DFT results

r²SCAN run on (100) tetragonal ordered InP0.4As0.6 surface (space group I-4m2), d_slab = 6.4 Å finished: computed minimum direct band gap = 1.237 eV [expt.: InP0.4As0.6 (alloy, F-43m): band gap = 0.79 eV (film, 77 K, photoluminescence)]